Simulation summary

SrZnO2 in P3121 | PBEsol | average volume per atom: 15.0 Å^3/atom; vs experimental value: SrZnO2 (Pnma): volume = 13.90 Å³/atom (diffraction)
CdZnSi2As4 in No. 82 | HSE06 | a-axis length: 5.769 Å | c: 10.98 Å | density ρ: 4.852 g/cm3 | ⟨dNN⟩: 2.412 Å | smallest first-neighbour distance of zinc: 2.498 Å | d_max from Zn to its first coordination shell: 2.498 Å
GaY2ScN4 in No. 8 | PBEsol (remark: doubtful) | static dielectric constant κ: 60.7
Hf2SiC in No. 194 | PBEsol (remark: without LO-TO splitting) | highest Γ-point phonon frequency: 596 cm-1
SrGa2Se2Te2 in Cccm | r2SCAN | ΔHf: -1.05 eV per atom
gamma-titanium monoaluminide in No. 123, +1.2% shear strain between [001] and [110] | EAM (force field) | lowest ω_opt(Γ) (< 0 if imaginary): 271.3 cm-1
Au2CrO2 in No. 164, -0.5% biaxial strain in the (0001) plane | HSE06 | average volume per atom: 13.0 Å^3/atom
gold monocyanide in No. 183 | sX-LDA | theoretical electronic band gap: 2.16 eV